{"formula": "Lu2UO5", "sg": "Cm", "xc": "DFT-r2SCAN", "largest atom-resolved magnetic moment [μ_B]": 1.60, "net magnetization [T]": 0.21, "E(lowest non-FM order) − E(FM) [meV per magnetic atom]": 6}
{"formula": "ZrCu", "sg": "Pm-3m", "xc": "DFT-r2SCAN", "largest atom-resolved magnetic moment [μ_B]": 0.41, "net magnetization [T]": 0.26, "Fermi-level spin polarization magnitude [%]": 3, "E(lowest non-FM order) − E(FM) [meV per magnetic atom]": 13}
{"formula": "Na3Li3Cr2F12", "sg": "Ia-3d", "xc": "r²SCAN+U", "remark": "the magnetic order is undecided", "largest atom-resolved magnetic moment [μ_B]": 2.42, "net magnetization [T]": 0.30}
{"formula": "Sr2Co2O5", "sg": "No. 65", "xc": "r²SCAN+U", "largest atom-resolved magnetic moment [μ_B]": 2.75, "net magnetization [T]": 0.00, "expt.": "SrCoO2.5 (Ima2): ordered moment = 3.12 μB (for Co, give or take 0.13, the larger of two, on the octahedral site, at 10 K, by neutron diffraction, on a powder)"}
{"formula": "AgO", "sg": "No. 148", "xc": "DFT-r2SCAN", "largest atom-resolved magnetic moment [μ_B]": 0.10, "net magnetization [T]": 0.02, "Fermi-level spin polarization magnitude [%]": 15, "E(lowest non-FM order) − E(FM) [meV per magnetic atom]": 0.0}
{"formula": "NiOsO4", "sg": "No. 65", "xc": "DFT-r2SCAN", "largest atom-resolved magnetic moment [μ_B]": 1.43, "net magnetization [T]": 0.18, "Fermi-level spin polarization magnitude [%]": 32, "E(lowest non-FM order) − E(FM) [meV per magnetic atom]": 28}
{"formula": "NaFe11O16", "sg": "P1", "xc": "r²SCAN+U", "largest atom-resolved magnetic moment [μ_B]": 3.95, "net magnetization [T]": 0.00, "E(lowest non-FM order) − E(FM) [meV per magnetic atom]": -166}
{"formula": "EuRhPd", "sg": "No. 91", "xc": "DFT-r2SCAN", "largest atom-resolved magnetic moment [μ_B]": 6.77, "net magnetization [T]": 1.38, "Fermi-level spin polarization magnitude [%]": 64, "E(lowest non-FM order) − E(FM) [meV per magnetic atom]": 26}
{"formula": "pyrochlore Hg2Ni2OF6", "xc": "r²SCAN+U", "largest atom-resolved magnetic moment [μ_B]": 1.74, "net magnetization [T]": 0.00, "E(lowest non-FM order) − E(FM) [meV per magnetic atom]": -15}
{"formula": "BiMn6O8", "sg": "No. 225", "xc": "DFT-r2SCAN", "largest atom-resolved magnetic moment [μ_B]": 4.22, "net magnetization [T]": 0.03, "Fermi-level spin polarization magnitude [%]": 43, "E(lowest non-FM order) − E(FM) [meV per magnetic atom]": -69}
{"formula": "Sr2CuGe2O7", "sg": "No. 15", "xc": "DFT-r2SCAN", "largest atom-resolved magnetic moment [μ_B]": 0.64, "net magnetization [T]": 0.00, "E(lowest non-FM order) − E(FM) [meV per magnetic atom]": -3}
{"formula": "Sr2Mn2O5", "sg": "No. 55", "xc": "DFT-r2SCAN", "largest atom-resolved magnetic moment [μ_B]": 3.07, "net magnetization [T]": 0.00, "E(lowest non-FM order) − E(FM) [meV per magnetic atom]": -80, "expt.": "ordered moment = 3.44 μB (for Mn, at 20 K, by neutron diffraction, on a powder)"}
{"formula": "Ca2Cu3Mn3O12", "sg": "No. 2", "xc": "r²SCAN+U", "remark": "the magnetic order is undecided", "largest atom-resolved magnetic moment [μ_B]": 2.67, "net magnetization [T]": 0.20, "E(lowest non-FM order) − E(FM) [meV per magnetic atom]": -32}
{"formula": "tetragonal RbO2", "xc": "DFT-PBE", "largest atom-resolved magnetic moment [μ_B]": 0.32, "net magnetization [T]": 0.19, "Fermi-level spin polarization magnitude [%]": 100, "E(lowest non-FM order) − E(FM) [meV per magnetic atom]": 17}
{"formula": "Be2CoMnO4", "sg": "Pc", "xc": "r²SCAN+U", "largest atom-resolved magnetic moment [μ_B]": 3.99, "net magnetization [T]": 0.00, "E(lowest non-FM order) − E(FM) [meV per magnetic atom]": -92}
{"formula": "MgMn4Te5", "sg": "I-4", "xc": "r²SCAN+rVV10", "largest atom-resolved magnetic moment [μ_B]": 4.35, "net magnetization [T]": 0.00, "E(lowest non-FM order) − E(FM) [meV per magnetic atom]": -85}